Formula; Symmetry; Case; measured; Method; Result
MoNi3As3; No. 186; -; -; r²SCAN+rVV10; formation energy -0.2 eV/atom
Sn2F; No. 65; nonmagnetic calculation; -; r²SCAN+rVV10; volume 26 Å³/atom
SiTeS4; No. 2; -; -; r²SCAN+rVV10; formation energy -0.3 eV/atom
Ba5NiO2; No. 2; -; -; r2SCAN meta-GGA; volume 45 Å³/atom
Mn2Al5; P4/mbm; (100) surface; -; r2SCAN meta-GGA; surface energy 1.4 J/m2
ScAl2N3; No. 38; -; -; r2SCAN meta-GGA; formation energy -1.8 eV/atom
BiFeO4; No. 109; -; -; r²SCAN+U; bulk modulus 169 GPa
HfTaN3; No. 62; -; -; r2SCAN meta-GGA; volume 11 Å³/atom
PtO(SO4); No. 14; -; -; r²SCAN+rVV10; "density 6.09 g/cm³; cohesive energy 4.29 eV/atom"
LaTiVO6; No. 2; nonmagnetic calculation; -; r2SCAN meta-GGA; formation energy -3.2 eV/atom
MnCoB2; No. 26; -; Co0.5Mn0.5B (alloy, Pnma): saturation moment per atom 0.4245 μB (VSM); r2SCAN meta-GGA; magnetic moment 0.6 μB/atom
MnFe6Ga6; No. 71; -; -; r2SCAN meta-GGA; magnetic moment 1.3 μB/atom
Ta2Se5; No. 11; -; -; r²SCAN+rVV10; formation energy -0.8 eV/atom
Ti2NbSb; No. 131; -; -; r2SCAN meta-GGA; "largest atomic moment 0.59 μB; magnetisation 0.28 T; size of the spin polarisation at Fermi level 29 %; lead of parallel spins over the best other order 10 meV per magnetic atom"
FeCoSi(010); No. 12; -; -; r2SCAN meta-GGA; surface energy 2.1 J/m2
Ti4CrFeC4H2; No. 99; -; -; r2SCAN meta-GGA; formation energy -0.6 eV/atom